## LiNbO3 in C2/m, #12, -1.5% biaxial strain in the (010) plane
CHGNet 0.3.0+D3(BJ) (machine-learned potential) results
V/N: 12 Å³ per atom
expt.: unstrained LiNbO3 (R3c): volume 10.62 Å³/atom (300 K, diffraction)

## Ta3AlC2 in P6_3/mmc, #194, +1.2% biaxial strain in the (0001) plane
MACE-MPA-0 (machine-learned potential) results
V/N: 13 Å³ per atom
expt.: unstrained Ta3AlC2 (P63/mmc): volume 13.32 Å³/atom (293 K, diffraction)